| formula | symmetry | system | observed | method | remark | result |
|---|---|---|---|---|---|---|
| MoOBr4 | No. 79 | - | - | HSE | - | calculated direct band gap 1.21 eV |
| strontium chromite | No. 123 | - | - | r²SCAN+U | - | density 5.59 g/cc |
| Ba2LaCu2TaO8 | No. 123 | - | - | r²SCAN | - | largest atomic magnetic moment 0.51 μB; net magnetization 0.00 T; lowest energy among non-FM spin configurations, referenced to FM -73 meV per magnetic atom |
| BiHgS2Cl | Pnma | - | - | r²SCAN+rVV10 | - | E_form -0.6 eV per atom |
| 2H-SiC | P63mc | - | SiC (cubic, beta, F-43m): formation enthalpy -65.3 kJ/mol (298.15 K) | r²SCAN | - | E_form -0.3 eV per atom |
| W3Re4B3 | No. 186 | - | - | r²SCAN | - | K_0 365 GPa |
| H2O | I41/amd | no spin | H2O (ice VIII, I41/amd): density 1.5 g/cm³ (110 K); H2O (ice, P63/mmc): cohesive energy 977.22 kJ/mol (270 K, enthalpy of atomisation from thermochemical data) | r²SCAN+rVV10 | - | density 1.64 g/cc; E_coh per atom 3.57 eV per atom |
| Ba2ZrReO6 | No. 123 | - | - | r²SCAN | - | mean atomic volume 14 A^3/atom |
| Zn4Te3S | Pmn21 | - | - | r²SCAN | - | optical dielectric constant calculated with r2SCAN 7.20 |
| Co2BeB3 | No. 191 | - | - | r²SCAN | - | mean atomic volume 8 A^3/atom |
| NaYTeSe | No. 156 | - | - | r²SCAN+rVV10 | - | mean atomic volume 28 A^3/atom |
| NaLiTe | No. 62 | - | - | GGA-PBE | - | net magnetic moment μ 0.0 μB/atom |
| Sr2CoAl2O7 | No. 113 | - | - | r²SCAN | - | E_form -2.7 eV per atom |
| IrAsTe | P213 | - | - | r²SCAN+rVV10 | - | electron effective mass in the lightest direction 0.89 mₑ; m*_e along the heaviest axis 0.89 mₑ; electron density-of-states effective mass 0.85 mₑ; vertical energy gap from the conduction band edge to the next band up 0.57 eV; minimum energy separation to the next conduction band for states near the CBM 0.46 eV; hole effective mass in the lightest direction 0.36 mₑ |
| tripotassium hexafluorocobaltate | No. 87 | - | - | r²SCAN+U | - | E_form -2.7 eV per atom |
| CaCoO2 | No. 11 | - | - | r²SCAN | - | E_form -2.1 eV per atom |
| Li2MgMn3O8 | No. 166 | - | Li2MgMn3O8 (P4332): net moment 0.643 μB/atom (roughly, at 1.8 K, by magnetisation measurements, on a polycrystal) | r²SCAN+U | the magnetic order is undecided | net magnetic moment μ 0.0 μB/atom |
| MgRuSn4 | I4/mcm | - | - | r²SCAN | - | E_form -0.2 eV per atom |
| Na2RuVO6 | Fm-3m | - | - | r²SCAN | - | largest atomic magnetic moment 1.04 μB; net magnetization 0.00 T; spin polarization ratio at the Fermi energy (absolute value) 0.0 %; lowest energy among non-FM spin configurations, referenced to FM -144.6 meV per magnetic atom |
| Ba2CrRuO6 | No. 166 | transition: Curie | - | r²SCAN disordered spins, mean field | - | MFA Curie temperature from disordered spin configurations 1416 K |
| ZnFeO2 | No. 12 | - | - | r²SCAN+U | - | mean atomic volume 10 A^3/atom |
| CoCrO3 | No. 161 | - | - | r²SCAN+rVV10 | - | mean atomic volume 9 A^3/atom |
| CeFe4Al8 | No. 139 | - | - | GGA-PBEsol | - | log10 of the Kondo temperature T_K in K 3.5; P(4f⁰) for Ce (Kondo model) 39 %; 4f hybridization strength averaged over the 3 eV below the Fermi level 141 meV |
| Sr2CuInO3S | No. 129 | - | band gap 2.29 eV (powder, diffuse reflectance) | HSE | - | calculated energy gap 2.0 eV |
| Lu3MnC4 | No. 71 | - | - | r²SCAN | - | E_form -0.4 eV per atom |
| VCoB | No. 62 | - | - | r²SCAN | - | largest atomic magnetic moment 0.30 μB; net magnetization 0.19 T; spin polarization ratio at the Fermi energy (absolute value) 1 %; lowest energy among non-FM spin configurations, referenced to FM 2 meV per magnetic atom |
| cupric molybdate | No. 84 | - | - | HSE | - | calculated energy gap 3.8 eV |
| AcSnN | No. 12 | - | - | r²SCAN+rVV10 | - | E_form -0.9 eV per atom |
| cesium hexafluoroosmate(IV) | No. 164 | - | - | r²SCAN+rVV10 | - | density 5.83 g/cc; energy relative to the most stable decomposition products -28 meV per atom; E_coh per atom 4.29 eV per atom |
| Mn2PN3 | No. 144 | - | - | r²SCAN+rVV10 | - | largest atomic magnetic moment 3.66 μB; net magnetization 0.00 T |
| Ir9Cu | No. 166 | - | - | GGA-PBE | - | K_0 320 GPa |
| rubidium ferrite | No. 122 | - | - | HSE | - | calculated energy gap 4.7 eV |